r2SCAN+D3(BJ) predicts that monoclinic SnSiGe2O8 (P2/m, no. 10) (shear strain of +3.38% between the [001] and [010] directions) (remark: doubtful: the differences between the cells may be largely numerical noise or rounding) has a harmonic mean of the directional hole effective masses of 1.435 m₀. Experiment gives unstrained Si3N4 (P63/m) a volume of 10.39 Å³/atom (200 K, diffraction). MACE-MPA-0 (machine-learned potential) predicts that willemite-II silicon nitride (uniaxial strain ε = +3% along [001]) has a mean atomic volume of 10 Å³/atom. PBEsol predicts that InGa5P6 (R3) has an enthalpy of formation of -0.4 eV atom⁻¹. SCAN gives tetragonal SrFePbBi (I4/mmm, no. 139) (remark: not the ground state) a total magnetic moment per atom of 0.8 Bohr magnetons per atom. PET-OMAD-S (machine-learned potential) gives trigonal CSi5 (P-3m1, no. 164) a lowest q = 0 optical phonon frequency ν_opt (minus sign if imaginary) of 69.04 1/cm. PBEsol predicts that tetragonal YSc2InN4 (I-4m2, no. 119) (remark: doubtful) has an average ε∞ of 10.63 and a n∞ (orientational average) of 3.261. As measured, ScHO2 (orthorhombic, Cmcm) at ambient pressure has a density of 3020 kg/m³. r2SCAN+D3(BJ) gives ScHO2 (Cmc21) (at 2 GPa) a length of lattice vector a of 3.231 Å, a unit cell dimension b of 12.57 Å, a length of lattice vector c of 4.027 Å, a density of 3.166 g/cc, an average nearest-neighbor distance ⟨dNN⟩ of 1.535 Å and a smallest first-neighbour distance of scandium of 2.068 Å. PBEsol gives monoclinic La8N4S3Se3 (Pm, no. 6) (ε_biax = -1.5% in the (001) plane) an electron effective mass m* of 0.88 m₀. LDA predicts that hexagonal magnesium diboride has a DOS near EF (about ±0.2 eV) of 0.235 states/eV per atom and an average Fermi velocity of 8.304 10⁵ m/s. PBE predicts that monoclinic Ru3Co2Cu (Pm, no. 6) (uniaxial strain ε = -3% along [010]) has a length of lattice vector a of 4.531 Å, a unit cell dimension b of 2.554 Å, a length of lattice vector c of 6.470 Å, a density of 10.75 g/cc, an average nearest-neighbor distance ⟨dNN⟩ of 2.526 Å and a smallest first-neighbour distance of cobalt of 2.495 Å. As measured, GdAlO3 (Pnma) has an ordered moment of 6.1 μB (for Gd, below 0.83 of the Néel temperature, neutron diffraction). PBE+D3(BJ) predicts that trigonal gadolinium aluminate (GdAlO3) (P3m1, no. 156) has a largest single-site spin moment (m_max) of 6.760 Bohr magnetons. MACE-MPA-0 (machine-learned potential) gives tetragonal Ba2PbMoO6 (P4/mmm, no. 123) a mean atomic volume of 16 Å³/atom. HSE06@PBE gives WMoO6 (P4/nmm) a calculated direct band gap of 1.796 eV. MACE-MPA-0 (machine-learned potential) gives tetragonal Cs2PdI6 (I4/mmm, no. 139) ((001) biaxial strain, ε∥ = +1%, ε⊥ = 0) a strain energy of 0.677 meV/atom and an average of the two in-plane principal stresses (tension taken as positive) of 0.229 GPa. WC gives Cd2SSe (Cm) (Cm order with 56% unlike pairs) an energy difference ΔE with respect to the Cm arrangement having 44% dissimilar-atom pairs of -1.918 meV/atom. MACE-MPA-0 (machine-learned potential) predicts that tetragonal WSiC2 (I-42d, no. 122) (remark: without LO-TO splitting) has an ω_max(Γ) of 565 1/cm. As measured, Al0.5In0.5N (alloy, wurtzite, P63mc) has an optical gap of 2.56 eV (film, sputtered on sapphire, degenerate n-type 10^20-10^21 cm-3, Burstein-Moss shifted). GW (G₀W₀@PBE) gives InAlN2 (P3m1) a calculated bandgap of 1.7 eV. LDA gives rhombohedral Mn3FeSi4 (R3, no. 146) a DOS near EF (about ±0.2 eV) of 1.018 states/eV per atom. PBE predicts that rhombohedral LiPtF6 (R-3, no. 148) has a DOS near EF (about ±0.2 eV) of 1.010 states/eV per atom. rVV10 gives Sn2SSe (Amm2) a mean atomic volume of 27 Å³/atom. PBE predicts that ZrAlN2 (P-3m1) has a calculated bandgap of 0.0 eV. PBE predicts that trigonal Al6P5N (P31m, no. 157) (ε_biax = +1.2% in the (0001) plane) has a mean atomic volume of 19 Å³/atom. PET-OMAD-S (machine-learned potential) predicts that monoclinic HfZrN2 (C2/m, no. 12) has a mean atomic volume of 12 Å³/atom. PET-OMat-S (machine-learned potential) predicts that orthorhombic Ba2Zr2Se3Te3 (Amm2, no. 38) has a lowest q = 0 optical phonon frequency ν_opt (minus sign if imaginary) of -37.02 1/cm. PBEsol predicts that orthorhombic NbW (Cmmm, no. 65) (remark: doubtful: it includes the strain energy of another functional's geometry) has an energy per atom referenced to the P21/m structure of 0.53 meV/atom. PET-OMat-S (machine-learned potential) gives tetragonal Ag2PbSnSe4 (I-4, no. 82) (shear strain of +3.38% between the [110] and [001] directions) a strain energy of -0.507 meV/atom and a tangential stress of -0.039 GPa. PBE+D3(BJ) gives 1T-platinum diselenide (ε_biax = +0.75% in the (0001) plane) a lattice strain perpendicular to the (0001) planes of -1.015 %. PBE predicts that orthorhombic VWO5 (Pmn21, no. 31) has a DOS near EF (about ±0.4 eV) of 0.193 states/eV per atom, a spin polarisation near the Fermi level of 68.98 % and a largest single-site spin moment (m_max) of 0.845 Bohr magnetons. PBE predicts that NaLiNi2O4 (C2/m) (+2% biaxial strain in the (001) plane, other dimensions held) (remark: doubtful) has a DOS near EF (about ±0.2 eV) of 0.182 states/eV per atom and a spin polarisation near the Fermi level of 97.47 %. In the lab, BaMn2As2 (I4/mmm) shows a = 4.169, c = 13.473 Å (tetragonal ThCr2Si2-type, single crystal, 293 K, single-crystal x-ray diffraction). PBEsol predicts that tetragonal barium manganese arsenide (BaMn2As2) (I4/mmm, no. 139) has a density of 6.299 g/cc, an average nearest-neighbor distance ⟨dNN⟩ of 2.636 Å, a length of lattice vector a of 4.010 Å, a length of lattice vector c of 13.02 Å and a mean As-site bond distance (CN = 4) of 2.449 Å. PET-OMat-S (machine-learned potential) gives zinc-blende indium bismuthide a Voigt–Reuss–Hill shear modulus of 9.41 GPa, a Young's modulus (Voigt–Reuss–Hill average) of 25.53 GPa, an energy per atom referenced to the P4/nmm structure of 11.50 meV/atom, a Voigt-Reuss-Hill Poisson ratio ν_VRH of 0.356, a longitudinal sound velocity vl (polycrystalline) of 2.518 km/s and a transverse elastic wave velocity in the polycrystal of 1.189 km/s. SevenNet-l3i5 (machine-learned potential) gives monoclinic CsAuBr2Cl (Cm, no. 8) (at 2 GPa) (remark: doubtful) a mean atomic volume of 31 Å³/atom.